orthorhombic rubidium ferrate (Cmcm), spins ferromagnetic / AM05 / computed VBM–CBM gap: 0.78 eV
monoclinic WTi2VO8 (tungsten titanium vanadium oxide) (P2/m) / LDA / N(E) within ~0.4 eV of E_F: 0.461 states/eV per atom / spin polarisation in the vicinity of the Fermi level: 43.67 % / largest local magnetic moment (spin contribution): 1.536 μ_B
tetragonal Fe5Pt4Ni4 intermetallic (I4/m) / EAM (force field) / G_H: 36.55 GPa / E_Hill: 102.8 GPa / elastic tensor component C11: 204.7 GPa / elastic tensor component C12: 168.6 GPa / elastic tensor component C13: 166.8 GPa / elastic tensor component C33: 235.2 GPa
CsCl-type TiRu, +0.75% uniaxial strain along [111] / r²SCAN / lattice constant a: 3.073 Å / calculated density: 8.526 g/cm³ / avg. NN distance r_NN: 2.655 Å / shortest Ru–neighbor distance in the first coordination shell: 2.655 Å / maximum distance from Ru to its first-shell neighbors: 2.679 Å / mean transverse normal strain: -0.240 %; vs measured: unstrained TiRu (Pm-3m): a = 3.06 Å
HfNbO4 (I-4m2) / SevenNet-0 (machine-learned potential) / volume per atom: 13.8 Å³/atom
orthorhombic TaTiNb5Pd intermetallic (Immm) / PBEsol / computed VBM–CBM gap: 0.00 eV
rhombohedral CsVCl6 (cesium vanadium chloride) (R-3m) / PBEsol / computed E_g (direct): 0.767 eV
tetragonal Ti4CoPt intermetallic (P4/mmm) / PBEsol+DMFT / largest long-lived d-shell local moment in the paramagnetic state: 0.348 μ_B / largest unscreened (instantaneous) d-shell local moment: 1.647 μ_B / effective mass enhancement: 1.349
rhombohedral Ba2CoB2O6 (R-3m) / r²SCAN / computed VBM–CBM gap: 0.00 eV
monoclinic BiAs3Se6 (P2_1/m), +0.75% biaxial strain in the (001) plane / PBEsol / volume per atom: 24.8 Å³/atom
CoPtNi2Al4 (P4mm) / r²SCAN / volume per atom: 12.3 Å³/atom
orthorhombic PbClI (Pnma) / SevenNet-0 (machine-learned potential) (remark: doubtful: it includes the strain energy of another functional's geometry) / enthalpy of formation: -0.98 eV/atom
rhombohedral MgCu3S2Se2 (R3m) / MACE-MPA-0 (machine-learned potential) (remark: without LO-TO splitting) / highest-frequency Γ mode without LO–TO splitting: 329 cm-1
Co9ZnGa2 (P4/mmm) / PBEsol / lattice constant a: 3.535 Å / cell parameter along the c axis: 10.59 Å / calculated density: 9.226 g/cm³ / avg. NN distance r_NN: 2.493 Å / shortest Ga–neighbor distance in the first coordination shell: 2.497 Å / maximum distance from Ga to its first-shell neighbors: 2.506 Å
orthorhombic LaRuC2 (lanthanum ruthenium carbide) (Amm2) / r²SCAN / enthalpy of formation: -0.32 eV/atom
monoclinic Ca5MnSe6 (calcium manganese selenide) (C2/m) / MACE-MPA-0 (machine-learned potential) (remark: without LO-TO splitting) / highest-frequency Γ mode without LO–TO splitting: 241 cm-1
trigonal manganese selenide (P-3m1), +2% biaxial strain in the (0001) plane / rev-vdW-DF2 (remark: doubtful: it relaxed to a cell whose proportions differ from the given one's by over 8%) / E_onset (α = 10 μm⁻¹): 1.433 eV / reflectance at 589 nm: 33.05 % / real refractive index (589 nm): 3.318 / imaginary part of the refractive index at 589 nm: 1.085 / real refractive index (193 nm): 1.671 / imaginary part of the refractive index at 193 nm: 1.425; vs measured: unstrained MnSe (Fm-3m): refractive index = 3.12 (at 589 nm)
NaCuCdS2 (P3m1), at 3 GPa / r²SCAN+rVV10 / electron band mass: 0.19 mₑ
triclinic C7H5NO5 (P-1), -1.6% biaxial strain in the (100) plane / rVV10 (remark: doubtful) / hole effective mass (harmonic mean over directions): 3.389 mₑ
Mg2CdCl6 (C2/m) / r²SCAN+rVV10 / electron band mass: 0.53 mₑ
orthorhombic Rh4CuAl3 intermetallic (Pmmm) / r²SCAN / lattice constant a: 2.971 Å / unit-cell parameter b: 4.194 Å / cell parameter along the c axis: 8.389 Å / calculated density: 8.834 g/cm³ / avg. NN distance r_NN: 2.542 Å / shortest Rh–neighbor distance in the first coordination shell: 2.531 Å
C2H4Bi4 (Cc) / r²SCAN+D3(BJ) / electron band mass: 0.51 mₑ
Na2TaNbO6 (R3) / MACE-MPA-0 (machine-learned potential) / B_0: 111 GPa
wurtzite-stannite CZTS, at 8 GPa / PBEsol / volume per atom: 17.9 Å³/atom; vs measured: Cu2ZnSnS4 (I-4) at ambient pressure: volume = 20.02 Å³/atom (293 K, diffraction)